With GGA-PBEsol, we obtain for K₂RbErI₆ in No. 146 a density of 3.822 g/cm³, a mean distance to the nearest neighbour of 3.151 Å, a lattice constant a of 8.564 Å, a lattice constant c of 22.42 Å and a mean distance from the Er site to its 6 nearest neighbours of 3.005 Å.
Calculations on Pb₅Si₂C in No. 35 with HSE yield a density of states within about 0.2 eV of the Fermi level of 0.383 states/eV per atom.
Calculations on Hf₂Ge in No. 140 with rev-vdW-DF2 yield a density of states within about 0.2 eV of the Fermi level of 0.390 states/eV per atom.
Calculations on TaAlSeCl₄ in No. 5 with LMBJ yield a hole mass (harmonic mean over directions) of 0.650 m_e.
With rigid-ion Morse (force field), we obtain for MgZnO₂ in No. 187 (4 GPa) a volume of 10.7 Å³ per atom.
Calculations on rocksalt TiC ([001] axis strained uniaxially by -1.5%) with GFN1-xTB (tight binding) (remark: without LO-TO splitting) yield a highest zone-center phonon of 430 cm⁻¹.
With rSCAN, we obtain for CrAl₃ in No. 139 a magnetic moment of 0.00 μB per atom.
Calculations on Mg₂LaZn₂ in No. 139 with GGA-PBEsol yield a density of states within about 0.2 eV of the Fermi level of 0.864 states/eV per atom, an elastic constant C11 of 42.96 GPa, an elastic constant C12 of 70.53 GPa, an elastic constant C13 of 45.26 GPa, an elastic constant C33 of 76.59 GPa and an elastic constant C44 of 33.15 GPa.
With r²SCAN, we obtain for Lu₂Sn₂O₇ in No. 12 a volume of 15.5 Å³ per atom.
Calculations on HgGaAlS₃Se in No. 1 ((010) biaxial strain, ε∥ = -3%, ε⊥ = 0) with SevenNet-l3i5 (machine-learned potential) yield an energy relative to the unstrained cell of 12.80 meV/atom and a mean in-plane stress, positive in tension of -3.005 GPa.
Calculations on Mg3Zn2Se2Te3 in R3m (+3% biaxial strain in the (10-10) plane, other dimensions held) with GGA-PBEsol (remark: without LO-TO splitting) yield a highest zone-center phonon of 291 cm⁻¹.
With PET-OMat-S (machine-learned potential), we obtain for MgTl₂SiTe₄ in No. 121 a volume of 33.0 Å³ per atom.
With WC, we obtain for YAlO₃ in No. 62 ([100] axis strained uniaxially by +2.4%) a theoretical smallest direct gap of 5.584 eV.
With evGW0@r2SCAN, we obtain for BN in No. 42 (under +3% shear between [100] and [010]) a theoretical smallest direct gap of 6.658 eV. In experiments on BN (hexagonal (layered), P63/mmc), the smallest direct gap is 6.42 eV (film, 300 K, photocurrent excitation spectroscopy).
With PET-OMat-S (machine-learned potential), we obtain for Cs₄PdPtH₄ in No. 65 a formation energy of -0.28 eV per atom.
Calculations on Hf3ZrC2N2 in P4/mmm with HSE yield a formation energy of -1.49 eV per atom.
Calculations on Y₂Au₃Si in No. 166 with PET-OMat-S (machine-learned potential) (remark: without LO-TO splitting) yield a highest zone-center phonon of 224 cm⁻¹.
Calculations on Ta₂NbAsP₂ in No. 38 ([001] axis strained uniaxially by -1%) with r²SCAN yield a volume of 16.3 Å³ per atom.
Calculations on In₂BiAs in No. 122 with DFT-LDA (remark: without LO-TO splitting) yield a highest zone-center phonon of 215 cm⁻¹.
With PBEsol+DMFT, we obtain for VRh in Cmmm (+1.5% biaxial strain in the (100) plane) a largest lasting moment of a d shell in the paramagnet of 0.404 μB, a largest instantaneous moment of a d shell of 1.903 μB and a mass enhancement of the quasiparticles of 1.432.
Calculations on Sr₂GaAl₇ in No. 115 with GGA-PBEsol yield a lattice constant a of 4.419 Å, a lattice constant c of 11.08 Å, a density of 3.329 g/cm³ and a mean distance to the nearest neighbour of 2.775 Å.
Calculations on La₂PdZn in No. 38 with HSE yield a theoretical band gap of 0.00 eV.
Calculations on SrCa₂Au in No. 99 with BLYP yield a density of states within about 0.2 eV of the Fermi level of 0.846 states/eV per atom, a mean Fermi velocity of 3.616 10⁵ m/s, a Drude plasma energy (mean over directions) of 3.542 eV, a Drude plasma energy (in the basal plane) of 3.457 eV, a Drude plasma energy (along c) of 3.707 eV and a resistivity times mean free path, ρλ (mean over directions) of 20.43 10⁻¹⁶ Ω m².
With r²SCAN, we obtain for CdZn₃O₄ in No. 115 ([001] axis strained uniaxially by +1%) (remark: without LO-TO splitting) a highest zone-center phonon of 542 cm⁻¹.
Calculations on MgZnSe₂ in No. 31 with GGA-PBEsol yield a transverse speed of sound in a polycrystal of 1.964 km/s and an elastic Debye temperature of 223.0 K.
With r2SCAN+rVV10+SOC, we obtain for SrGeF₆ in No. 225 a formation energy of -3.31 eV per atom.
Calculations on Mg₂Hg₅S₇ in No. 160 with MACE-MPA-0 (machine-learned potential) (remark: without LO-TO splitting) yield a highest zone-center phonon of 320 cm⁻¹.
Calculations on YV₂Ga₂ in No. 139 with DFT-LDA yield a volume of 16.5 Å³ per atom.
With HSE, we obtain for AlNbO₄ in No. 13 a theoretical band gap of 4.75 eV.
Calculations on PbGe2 in P-3m1 with HSE yield a density of states within about 0.2 eV of the Fermi level of 0.095 states/eV per atom.
With GGA-PBEsol, we obtain for Hf4FeNi in P4/mmm a volume of 17.1 Å³ per atom.
Calculations on CsHF₂ in No. 166 with r2SCAN+rVV10+SOC yield an electron effective mass of 0.58 electron masses.